{"compound": "fluorite-type CoSi2", "space_group": "Fm-3m, no. 225", "system": "-1% (111) biaxial strain", "method": "PBEsol", "intrinsic resistivity at 300 K [μΩ cm]": 8.9, "experiment": "unstrained CoSi2 (fluorite, Fm-3m): resistivity 15 μΩ cm (298 K, approximate)"}
{"compound": "Ga4AlSb4As", "space_group": "I-4m2, no. 119", "method": "HSE06", "formation enthalpy [eV atom⁻¹]": -0.27}
{"compound": "Cd2Hg2ZnSe5", "space_group": "Cm", "system": "-0.75% biaxial strain in the (001) plane", "method": "PBEsol", "cell volume per atom [A^3/atom]": 27.0}
{"compound": "Hf2ZrS3Se3", "space_group": "P3m1", "system": "at 0.5 GPa", "method": "HSE06+D3", "lowest zone-center optical phonon frequency (negative if imaginary) [cm⁻¹]": 15.79}
{"compound": "CaCuMgSi2", "space_group": "I-4m2, no. 119", "method": "TPSS", "electronic density of states near the Fermi level (within about 0.2 eV) [states/eV per atom]": 0.200}
{"compound": "AuAg2Zn", "space_group": "I-4m2, no. 119", "method": "PET-OMat-S (machine-learned potential)", "lowest zone-center optical phonon frequency (negative if imaginary) [cm⁻¹]": 68.38}
{"compound": "ordered Mo0.75W0.25", "space_group": "Pm-3n, no. 223", "method": "LDA", "electronic density of states near the Fermi level (within about 0.2 eV) [states/eV per atom]": 0.586}
{"compound": "Rh4NiIrAl6", "space_group": "I4/mmm", "method": "HSE03", "electronic density of states near the Fermi level (within about 0.4 eV) [states/eV per atom]": 0.289}
{"compound": "Rb5TlC2O6F2", "space_group": "Pm, no. 6", "method": "r2SCAN", "cell volume per atom [A^3/atom]": 18.6}
{"compound": "chalcostibite CuSbS2", "space_group": "Pnma, no. 62", "system": "[100] axis strained uniaxially by +1.5%", "method": "r2SCAN", "cell volume per atom [A^3/atom]": 21.2, "experiment": "unstrained CuSbS2 (Pnma): volume 20.69 Å³/atom (diffraction)"}
{"compound": "WCl6", "space_group": "R-3", "system": "at 8 GPa", "method": "PET-OMAD-S+D3(BJ) (machine-learned potential)", "cell volume per atom [A^3/atom]": 18.8, "experiment": "WCl6 (R-3) at ambient pressure: volume 25.50 Å³/atom (diffraction)"}
{"compound": "Sc3Ag2Al", "space_group": "P-3m1, no. 164", "method": "PBEsol", "electronic density of states near the Fermi level (within about 0.2 eV) [states/eV per atom]": 0.806, "modulus of rigidity (Hill average) [GPa]": 33.87, "Young's modulus (Voigt–Reuss–Hill average) [GPa]": 90.13, "c11 [GPa]": 142.2, "c12 [GPa]": 74.14, "c13 [GPa]": 50.71}
{"compound": "Ag5Au", "space_group": "Pmmm", "method": "PET-OMat-S (machine-learned potential)", "cell volume per atom [A^3/atom]": 17.8}
{"compound": "Sb2O2S", "space_group": "C2/c, no. 15", "method": "TASK", "calculated band-gap energy [eV]": 1.75}
{"compound": "ordered Ta5Mo0.5W0.5", "space_group": "C2/m, no. 12", "system": "+1.5% biaxial strain in (001), no Poisson relaxation", "method": "HSE06", "electronic density of states near the Fermi level (within about 0.4 eV) [states/eV per atom]": 0.911, "strain energy per atom [meV/atom]": 10.78, "mean in-plane stress σ∥ (positive = tensile) [GPa]": 6.265}
{"compound": "Pd5AuAg2", "space_group": "P2/m, no. 10", "method": "PBEsol", "cell volume per atom [A^3/atom]": 15.3}
{"compound": "TiNi3Al2", "space_group": "P4/mmm, no. 123", "method": "PET-OMat-S (machine-learned potential)", "cell volume per atom [A^3/atom]": 12.5}
{"compound": "LaPd2Ga", "space_group": "R-3m", "method": "PBEsol", "bulk modulus B0 [GPa]": 94}
{"compound": "Ca3BAsO3", "space_group": "P63/mmc", "method": "PBEsol", "calculated band-gap energy [eV]": 2.28}
{"compound": "Ti2Ag", "space_group": "I4/mmm, no. 139", "method": "AM05", "electronic density of states near the Fermi level (within about 0.2 eV) [states/eV per atom]": 0.753, "average band velocity magnitude at EF [10⁵ m/s]": 3.154}
{"compound": "CaMg3Se4", "space_group": "Cm", "system": "at 2 GPa", "method": "r2SCAN", "cell volume per atom [A^3/atom]": 25.3}
{"compound": "TaPtCuAl", "space_group": "F-43m", "method": "LDA", "cell volume per atom [A^3/atom]": 14.5}
{"compound": "In3Al2As2Bi3", "space_group": "Imm2, no. 44", "method": "PET-OMAD-S+D3(BJ) (machine-learned potential)", "formation enthalpy [eV atom⁻¹]": 0.07}
{"compound": "Zr6RhNi", "space_group": "Pm-3, no. 200", "system": "same cell size and shape as Nb6RhNi", "method": "PBEsol", "intrinsic resistivity at 300 K [μΩ cm]": 49.4}
{"compound": "SeAsPO6F2", "space_group": "P3", "method": "LDA", "remark": "doubtful: it includes the strain energy of another functional's geometry", "formation enthalpy [eV atom⁻¹]": -1.68}
{"compound": "Ti4Zr4Bi3Sb", "space_group": "Amm2", "method": "HSEsol", "electronic density of states near the Fermi level (within about 0.4 eV) [states/eV per atom]": 0.656}
{"compound": "InP", "space_group": "P63/mmc, no. 194", "method": "r2SCAN", "cell parameter a [Å]": 3.850, "c lattice constant [Å]": 6.563, "crystal density [g/cm^3]": 5.747, "mean nearest-neighbour distance [Å]": 2.763, "mean separation ⟨d⟩ between indium and its 6 closest neighbors [Å]": 2.763, "experiment": "InP (cubic, F-43m): density 4.81 g/cm³ (300 K)"}
{"compound": "Ti2NiPd5", "space_group": "I4/mmm", "method": "PBEsol", "formation enthalpy [eV atom⁻¹]": -0.62}
{"compound": "Hf2CoPdGe2", "space_group": "P3m1", "method": "HSE06", "electronic density of states near the Fermi level (within about 0.2 eV) [states/eV per atom]": 0.345}
{"compound": "CoRh2In", "space_group": "Fm-3m, no. 225", "method": "r2SCAN", "net magnetization [Bohr magnetons per atom]": 0.73}
{"compound": "Rb2SBr6", "space_group": "Fm-3m, no. 225", "method": "v2-sregTM", "remark": "doubtful", "hole effective mass (harmonic mean over directions) [mₑ]": 1.246}
{"compound": "KSnFI2", "space_group": "P21/m, no. 11", "system": "+1.5% (001) biaxial strain", "method": "r²SCAN+D3(BJ)", "cell parameter a [Å]": 8.387, "unit cell dimension b [Å]": 4.555, "c lattice constant [Å]": 9.032, "crystal density [g/cm^3]": 4.433, "mean nearest-neighbour distance [Å]": 2.648, "shortest bond length from I to its first coordination sphere [Å]": 3.158}